When EuHgGeSe4 in Ama2, #40 is calculated with r2SCAN+rVV10, the largest local moment is 6.84 Bohr magnetons, the net magnetization is 0.00 T and the min(E_non-FM) − EFM is -3 meV per magnetic atom.
When GdAuSc2O4 in P4/mmm, #123 is calculated with PBE, the largest local moment is 6.81 Bohr magnetons, the net magnetization is 0.00 T, the absolute DOS spin polarization at EF is 0.0 % and the min(E_non-FM) − EFM is -2 meV per magnetic atom.
We ran PBE on YFeO4 in I41/amd, #141 and found that its largest local moment is 1.92 Bohr magnetons, its net magnetization is 0.00 T and its min(E_non-FM) − EFM is -12 meV per magnetic atom.
We ran r²SCAN on EuZrS3 in Pnma, #62 (remark: the magnetic order is undecided) and found that its largest local moment is 6.75 Bohr magnetons, its net magnetization is 0.00 T, its absolute DOS spin polarization at EF is 0.0 % and its min(E_non-FM) − EFM is -2 meV per magnetic atom.
We ran HSE06+D3 on Cs2TlCuF6 in Fm-3m and found that its largest local moment is 1.23 Bohr magnetons and its net magnetization is 0.00 T.
When CsCoI4 in P-1, #2 is calculated with r2SCAN+U+rVV10, the largest local moment is 2.56 Bohr magnetons, the net magnetization is 0.00 T and the min(E_non-FM) − EFM is -7 meV per magnetic atom.
When CaEu2WO6 in R-3, #148 is calculated with r2SCAN+rVV10, the largest local moment is 6.60 Bohr magnetons, the net magnetization is 1.21 T and the min(E_non-FM) − EFM is 2 meV per magnetic atom.
When CeGdRu6C2 in Fm-3m, #225 is calculated with r²SCAN, the largest local moment is 7.02 Bohr magnetons, the net magnetization is 0.57 T, the absolute DOS spin polarization at EF is 2 % and the min(E_non-FM) − EFM is 2 meV per magnetic atom.
When Sc2NiIr5B2 in P4/mbm, #127 is calculated with r²SCAN, the largest local moment is 1.01 Bohr magnetons and the absolute DOS spin polarization at EF is 15 %.
We ran PBE on CrOCl in Pmmn, #59 and found that its largest local moment is 2.37 Bohr magnetons, its net magnetization is 0.00 T and its min(E_non-FM) − EFM is -5 meV per magnetic atom.
We ran r²SCAN on TiCoAs2 in P-3m1 and found that its largest local moment is 0.77 Bohr magnetons, its net magnetization is 0.23 T, its absolute DOS spin polarization at EF is 61 % and its min(E_non-FM) − EFM is 16.8 meV per magnetic atom.
When LiFeAsO4 in Pc, #7 is calculated with r2SCAN+U (remark: the magnetic order is undecided), the largest local moment is 3.37 Bohr magnetons, the net magnetization is 0.00 T and the min(E_non-FM) − EFM is -0.5 meV per magnetic atom.
We ran PBE on MnCuSb in P4/nmm, #129 and found that its largest local moment is 3.74 Bohr magnetons, its net magnetization is 0.00 T, its absolute DOS spin polarization at EF is 0.0 % and its min(E_non-FM) − EFM is -48 meV per magnetic atom. Experiment gives MnCuSb (F-43m) an ordered moment of 3.4 μB (for Mn, 10 K, time-of-flight neutron powder diffraction refinement).
We ran r2SCAN+U on Ba2MnCl6 in Fm-3m, #225 and found that its largest local moment is 4.41 Bohr magnetons, its net magnetization is 0.00 T and its min(E_non-FM) − EFM is -2 meV per magnetic atom.
We ran r2SCAN+U on LiFe2F5 in Cmcm, #63 and found that its largest local moment is 3.42 Bohr magnetons, its net magnetization is 0.00 T and its min(E_non-FM) − EFM is -12 meV per magnetic atom.
We ran r²SCAN on MnBi in P4/mmm, #123 and found that its largest local moment is 4.35 Bohr magnetons, its net magnetization is 0.00 T, its absolute DOS spin polarization at EF is 0.0 % and its min(E_non-FM) − EFM is -108 meV per magnetic atom. In the lab, MnBi (NiAs type, P63/mmc) shows a saturation magnetisation of 0.779 T (290 K). In the lab, MnBi (P63/mmc) shows an ordered moment of 3.5 μB (single crystal, for Mn, 300 K, single-crystal neutron diffraction).
When CrSbSe3 in Pnma is calculated with PBE, the largest local moment is 2.81 Bohr magnetons, the net magnetization is 0.29 T and the min(E_non-FM) − EFM is 3 meV per magnetic atom. Measurements on it find a net moment of 0.6 μB/atom (at 1.8 K, by magnetometry, on a polycrystal).
We ran r2SCAN+rVV10 on EuBiO4 in Fddd (remark: the magnetic order is undecided) and found that its largest local moment is 5.95 Bohr magnetons, its net magnetization is 0.00 T and its absolute DOS spin polarization at EF is 0.0 %.
When UO2 in Fm-3m is calculated with r²SCAN, the largest local moment is 1.66 Bohr magnetons, the net magnetization is 0.00 T and the min(E_non-FM) − EFM is -8 meV per magnetic atom. Experimentally, it has an ordered moment of 1.78 μB (fluorite, single crystal, for U, 5 K, neutron diffraction).
When CrVO5 in Pnma, #62 is calculated with r2SCAN+rVV10, the largest local moment is 0.76 Bohr magnetons, the net magnetization is 0.14 T and the min(E_non-FM) − EFM is 0.6 meV per magnetic atom.
When ScZrBi in Pmmn, #59 is calculated with PBE, the largest local moment is 0.28 Bohr magnetons, the net magnetization is 0.00 T, the absolute DOS spin polarization at EF is 0.0 % and the min(E_non-FM) − EFM is -1 meV per magnetic atom.
We ran r2SCAN+U+rVV10 on MnI2 in I-42d, #122 and found that its largest local moment is 4.50 Bohr magnetons, its net magnetization is 0.00 T and its min(E_non-FM) − EFM is -33 meV per magnetic atom. Measurements on MnI2 (hexagonal, P-3m1) find an ordered moment of 4.6 μB (for Mn, neutron diffraction).
We ran r2SCAN+rVV10 on GdAc2O4Cl in P4/mmm (remark: the magnetic order is undecided) and found that its largest local moment is 6.91 Bohr magnetons, its net magnetization is 0.53 T and its min(E_non-FM) − EFM is 0.0 meV per magnetic atom.
We ran r2SCAN+rVV10 on Cr2ThO6 in Fddd, #70 and found that its largest local moment is 1.65 Bohr magnetons, its net magnetization is 0.00 T and its min(E_non-FM) − EFM is -10 meV per magnetic atom.